Calculated properties

We ran HSE06+D3(BJ) on beta-GaS and found that its theoretical band gap is 2.2 eV. In the lab, it shows a band gap of 2.5 eV.
When Mg3Pb2HgS6 (space group P3m1) is calculated with optB86b-vdW, the theoretical band gap is 1.2 eV.
We ran RS-DDH on Ag3VTe4 (space group P-43m) and found that its theoretical band gap is 1.4 eV.
We ran HSE06 on CuGeAsTe (space group R3m) (in the CuSiAsTe lattice) and found that its theoretical band gap is 0.0 eV.
We ran GW (G0W0@HSE06) on Cd2InAl3O8 (space group R-3m) (in the Zn2InAl3O8 lattice) and found that its theoretical band gap is 4.8 eV.
When NiZnSi (space group P42/mmc) is calculated with HSE06, the theoretical band gap is 0.0 eV.
When SiGe4 (space group R3m) is calculated with HISS, the theoretical band gap is 1.2 eV. Experimentally, Ge0.8Si0.2 (diamond, random alloy, Fd-3m) has a band gap of 0.85 eV (300 K).
We ran TPSS on Al4N3P (space group Pm) ((001) in-plane biaxial strain of +3%, no out-of-plane cell relaxation) and found that its theoretical band gap is 0.6 eV.